First-principles data

r2SCAN+U run on FMoO (Pmn21) finished: bulk elastic modulus = 152 GPa
r2SCAN+rVV10 run on B2C2Ca (Cmce) finished: bulk elastic modulus = 137 GPa
r2SCAN run on B2Nb3Ru5 (P4/mbm) finished: bulk elastic modulus = 288 GPa
r2SCAN+U run on Cd3CuO8 (P-1) finished: bulk elastic modulus = 128 GPa
r2SCAN+U run on CuCo2O4 (copper cobaltite) (I41/amd) finished: bulk elastic modulus = 210 GPa
r2SCAN run on W2B (ditungsten boride) (I4/mcm) finished: bulk elastic modulus = 349 GPa
r2SCAN+U run on Ni2O3 (nickel sesquioxide) (R-3) finished: bulk elastic modulus = 214 GPa
r2SCAN run on AlO4Os (P21/c) finished: bulk elastic modulus = 248 GPa
r2SCAN run on Co3Mn (P4/mmm) finished: bulk elastic modulus = 183 GPa
r2SCAN run on MnCoSi3 (P-4c2) finished: bulk elastic modulus = 198 GPa
r2SCAN run on B2 AuZn finished: bulk elastic modulus = 137 GPa [measured: bulk modulus = 131.5 GPa (single crystal, from measured elastic constants)]
r2SCAN run on elpasolite Rb2NaAlF6 (Fm-3m) finished: bulk elastic modulus = 50 GPa
r2SCAN+rVV10 run on Bi16FeRh7 (P1) finished: bulk elastic modulus = 91 GPa
r2SCAN run on ScIrO4 (P21/c) finished: bulk elastic modulus = 193 GPa
r2SCAN+rVV10 run on Ag2Cl4LiRb (I222) finished: bulk elastic modulus = 22 GPa
r2SCAN run on MnP2 (Pnnm) finished: bulk elastic modulus = 115 GPa
r2SCAN run on CCrMnTi3V (F-43m) finished: bulk elastic modulus = 127 GPa
r2SCAN run on Ca2Fe3RuSi4 (P1) finished: bulk elastic modulus = 104 GPa
r2SCAN+rVV10 run on CdGeAs2 (P-4m2) finished: bulk elastic modulus = 62 GPa [measured: CdGeAs2 (I-42d): bulk modulus = 69.7 GPa]
r2SCAN run on LiBe4In4Al5Si6N20 (Pc) finished: bulk elastic modulus = 198 GPa
r2SCAN run on KGaH4 (potassium gallium hydride) (Pnma) finished: bulk elastic modulus = 13 GPa
r2SCAN run on LiB2C5N (Amm2) finished: bulk elastic modulus = 132 GPa
r2SCAN+U run on O6Tc2V (P42/mnm) finished: bulk elastic modulus = 253 GPa
r2SCAN+rVV10 run on Fe2PdSb6 (Pnnm) finished: bulk elastic modulus = 86 GPa
r2SCAN+rVV10 run on BiCa2LiO (P4/mmm) finished: bulk elastic modulus = 59 GPa
r2SCAN+rVV10 run on Sc2Te4V (Cm) finished: bulk elastic modulus = 50 GPa
r2SCAN+U run on NiB2O4 (nickel metaborate) (C2/c) finished: bulk elastic modulus = 162 GPa
r2SCAN run on Co3H5Ti2V (P4/nmm) finished: bulk elastic modulus = 177 GPa
r2SCAN+U run on Fe3MnO10P2 (C2) finished: bulk elastic modulus = 155 GPa
r2SCAN+rVV10 run on Rb3TlI4 (R-3m) finished: bulk elastic modulus = 14 GPa
r2SCAN+rVV10 run on BaMgO2 (P3121) finished: bulk elastic modulus = 89 GPa
r2SCAN run on In2NiV5 (I4/mcm) finished: bulk elastic modulus = 102 GPa